SiS (space group Cmcm, no. 63) | HSE06 | calculated energy band gap: 0.30 eV
BaMg₅As₄ (space group P3̄m1, no. 164) | HSE06 | calculated energy band gap: 1.37 eV
Ba3GeO4 (space group Pmn21) | DD-r²SCANH with spin-orbit coupling | calculated energy band gap: 4.46 eV
Tb2Zr2O7 (space group Fd-3m) | HSE06 (remark: 4f levels left out) | calculated energy band gap: 4.44 eV
warwickite MgGaO(BO₃) | HSE06 | calculated energy band gap: 5.35 eV
CdIn2F4 (space group I4/mmm) | HSE06 | calculated energy band gap: 1.16 eV
ilmenite-type TiSnO3 (space group R-3) | r²SCAN+rVV10 | calculated energy band gap: 1.25 eV [measured: band gap = 1.82 eV (powder, diffuse reflectance)]
CuGa₅O₈ (space group F4̄3m, no. 216) | r2SCAN | calculated energy band gap: 0.00 eV
Al₄SnO₇ (space group C2/c, no. 15) | r²SCAN+rVV10 | calculated energy band gap: 3.26 eV
SrCaMgP2 (space group Cmc21) | HSE06 | calculated energy band gap: 1.82 eV
Cs₃Ta(O₂)₄ (space group I4̄2m, no. 121) | HSE06 | calculated energy band gap: 5.42 eV
pyrochlore Cd₂Ta₂O₇, start: r²SCAN | GW (G₀W₀@r²SCAN) | calculated energy band gap: 3.81 eV [measured: band gap = 3.35 eV]
Cs₁₂Hg₁₂GaSb₁₁Se₃₆ (space group Cm, no. 8) | HSEsol | calculated energy band gap: 1.73 eV
Li2In2GeSe6 (space group Cc) | r²SCAN+rVV10 | calculated energy band gap: 1.60 eV [measured: band gap = 2.3 eV (powder)]
SnV₂O₇ (space group Pa3̄, no. 205) | HSE06 | calculated energy band gap: 4.28 eV
NaAg₁₅Al₁₆Se₈S₂₄ (space group P1, no. 1) | r²SCANh | calculated energy band gap: 3.01 eV
Si₆₄O (space group R3̄m, no. 166), non-spin-polarized | r2SCAN | calculated energy band gap: 0.78 eV
Sr2SiSe4 (space group Ama2) | DD-RSH-CAM with spin-orbit coupling | calculated energy band gap: 3.98 eV
CdAl₄Sb₄S (space group R3m, no. 160) | r²SCAN+rVV10 | calculated energy band gap: 0.98 eV
RbCd(NO₃)Cl₂ (space group P6₃/mmc, no. 194) | HSE06 | calculated energy band gap: 5.05 eV
ZnBe₂S₃ (space group Fdd2, no. 43) | HSE06 | calculated energy band gap: 4.08 eV
Na₄AgCl₅ (space group Immm, no. 71) | HSE06 | calculated energy band gap: 4.28 eV
CuScSe₂ (space group C2/m, no. 12) | HSE06 | calculated energy band gap: 1.47 eV
Li₄P₂O₇ (space group P1̄, no. 2) | HSE06 | calculated energy band gap: 7.69 eV
Be₂PbGeP₄ (space group I4̄, no. 82) | DD-r²SCANH with spin-orbit coupling | calculated energy band gap: 0.62 eV
Hg₈Cd₃MoTe₁₂ (space group P1, no. 1) | HSE06 | calculated energy band gap: 0.00 eV
MgCd₃S₄ (space group P4̄3m, no. 215) | DD-RSH-CAM with spin-orbit coupling | calculated energy band gap: 3.36 eV
V₂MoO₈ (space group Cmm2, no. 35) | DD-r²SCANH with spin-orbit coupling | calculated energy band gap: 2.47 eV
Ag16ScIn7Al8Se32 (space group I-4) | HSEsol | calculated energy band gap: 1.65 eV
ilmenite-type CaSnO₃ | DD-r²SCANH with spin-orbit coupling | calculated energy band gap: 6.17 eV [measured: band gap = 4.4 eV (powder, optical absorption)]
Cs₆OBr₄ (space group R3̄c, no. 167) | HSE06 | calculated energy band gap: 3.14 eV
SrHgS₂ (space group R3̄m, no. 166) | DD-RSH-CAM with spin-orbit coupling | calculated energy band gap: 4.32 eV